HISS run on K1 P1 Zn1(11-20) surface in #194, 10.1 Å thick film finished: calculated E_gap = 2.23 eV
HSE run on Ca1 Pb1 Zn1 in #186 finished: calculated E_gap = 0.00 eV
HSE run on Au5 Co1 In4(010) surface in #8, 4.4 Å thick film finished: calculated E_gap = 0.00 eV
r2SCAN+D3(BJ)-ATM run on wolframite-type ScNbO4(010) surface, 17.0 Å thick film finished: calculated E_gap = 4.08 eV; vs experiment: bulk ScNbO4 (monoclinic wolframite-type, P2/c): band gap 4.8 eV (powder, UV-vis diffuse reflectance)